Calculated properties

Formula	Symmetry	System	Method	Result	expt.
InSc₄Y₃N₈	Pm, #6	pressure: 6 GPa	HSE	calculated smallest direct gap 1.457 eV	-
calcium bromide chloride	P2/m, #10	-	GGA-PBEsol	shortest distance from Br to its first shell of neighbours 2.857 Å; longest distance from Br to its first shell of neighbours 2.886 Å	-
MoTi₃Si₈	C222, #21	ε_biax = -0.5% in the (001) plane	CHGNet 0.3.0 (machine-learned potential)	volume 13.9 Å³/atom	-
monoclinic hafnium(IV) oxide	-	-	LDA	calculated band gap 3.90 eV	band gap = 5.7 eV (monoclinic)
cadmium gallium sulfide	Fd-3m, #227	lattice parameters set to CdAl₂S₄ values	GGA-PBEsol	static permittivity 14.0	unstrained CdGa2S4 (I-4): static permittivity = 9.6 (along c, 300 K)
TiZr₂Hf₂N₅	I4mm, #107	applied [001]–[110] shear of +3.6%	LDA	mean distance to the nearest neighbour 2.176 Å; shortest distance from Zr to its first shell of neighbours 2.163 Å; longest distance from Zr to its first shell of neighbours 2.307 Å	-
AgCu2Sn	Fm-3m	+4.5% biaxial strain in the (111) plane	r2SCAN+rVV10	density of states within about 0.2 eV of the Fermi level 0.235 states/eV per atom	-
bismuth monotelluride	Fm-3m, #225	-	PBE+D3(BJ)	energy of formation -0.08 eV/atom	BiTe (P-3m1): formation enthalpy = -34 kJ/mol (298 K, EMF of concentration cells)